Calculated properties

[rVV10] iron digermanide (FeGe2) [#140]: DOS within ~0.2 eV of EF = 0.490 states/eV per atom, electron spin polarization in an energy window around EF = -8.48 %, largest single-site spin moment (m_max) = 1.408 μ_B, magnetocrystalline anisotropy energy (MAE, easy axis positive) = -0.128 meV/atom, K_MCA (> 0 for an easy axis) = -1.379 MJ/m³, orbital magnetic moment μL of the most magnetic species = 0.022 μ_B; vs experimental value: ordered moment 1.2 μB (tetragonal Al2Cu type, for Fe)
[EAM (force field)] Ti2CoCu [#139]: shear modulus (VRH average) = 39.49 GPa, Hill-averaged Young's modulus = 106.8 GPa, second-order elastic constant C11 = 156.2 GPa, second-order elastic constant C12 = 83.10 GPa, second-order elastic constant C13 = 116.7 GPa, second-order elastic constant C33 = 144.3 GPa
[optB88-vdW] BaSr4Sc [#38]: volume = 47.7 Å3/atom
[HSE] Sc2InS [#166], uniaxially strained by +3% along [1-100]: calculated electronic band gap = 0.00 eV
[PET-MAD-S 1.6 (machine-learned potential)] Ba2Au3Pb4As [#115]: ΔHf = -0.50 eV atom⁻¹
[LDA+U] H4MnO2F2 [#12], in the H4CuO2F2 lattice: largest single-site spin moment (m_max) = 4.608 μ_B
[rMS-RPBEl] Hf3NbO8 [#65], uniaxially strained by +2% along [001] (remark: doubtful: a missing or small moment may come from starting with too little spin, or none): DOS within ~0.4 eV of EF = 0.403 states/eV per atom
[GGA-PBEsol] VCo4Si5 [#156]: ΔHf = -0.44 eV atom⁻¹
[GGA-PBEsol] stishovite (silicon dioxide) [#136] (remark: without LO-TO splitting): highest-frequency Γ mode without LO–TO splitting = 926 cm-1; vs experimental value: highest zone-centre phonon 966.2 cm⁻¹ (Raman)
[r²SCAN] Sn3GeTe4 [P2/c], -1.5% uniaxial strain along [001]: volume = 31.1 Å3/atom
[MACE-MPA-0 (machine-learned potential)] URuIn5 [#123] (remark: not the ground state): shear modulus (VRH average) = 46.20 GPa, Hill-averaged Young's modulus = 117.2 GPa, second-order elastic constant C11 = 143.2 GPa, second-order elastic constant C12 = 35.53 GPa, second-order elastic constant C13 = 68.59 GPa, second-order elastic constant C33 = 131.1 GPa
[GGA-PBEsol] Sn4Hg2S3Te3 [#6], at 2 GPa (remark: doubtful: the gap is so narrow that the bands may be inverted): hole effective mass (harmonic mean over directions) = 0.361 m_0
[HSE] lead sulphide (PbS) [#63] (remark: doubtful): optical constant k at λ = 589 nm = 0.247
[HSE] In2Ga5P6Sb [#160], (0001) biaxial strain, ε = +0.75%: volume = 23.2 Å3/atom
[GGA-PBEsol] YFeCo [Imma]: net spin moment = 0.91 μ_B/atom
[SCAN] InAl3PAs3 [#25]: calculated electronic band gap = 1.54 eV
[GGA-PBEsol] CaGaGe [#194], in the CaGaPb lattice: DOS within ~0.4 eV of EF = 0.283 states/eV per atom
[HSE] LaPd4Al3 [#12], (0001) biaxial strain, ε = -2%: calculated electronic band gap = 0.00 eV
[r²SCAN+D3(BJ)] copper trifluoride (CuF3) [#12], +1.5% [010]/[001] shear strain: largest single-site spin moment (m_max) = 1.124 μ_B, median photon energy of the optical transitions = 3.580 eV, energy relative to the unstrained structure = 0.104 meV/atom, τ = 0.187 GPa
[r²SCAN] NiAg2Mn2O6 [#148] (remark: not the ground state; doubtful): hole effective mass (harmonic mean over directions) = 2.308 m_0
[HSE] Al2GeSe [I-42d]: ΔHf = -0.43 eV atom⁻¹
[HISS] Co2Ga2Se5 [#164], at 1.5 GPa: net spin moment = 0.22 μ_B/atom
[MACE-MPA-0 (machine-learned potential)] MgMnIrPt [#216] (remark: not the ground state): ΔHf = -0.42 eV atom⁻¹
[evGW0@r²SCAN] CuInSi2O6 [R3]: calculated minimum direct band gap = 2.736 eV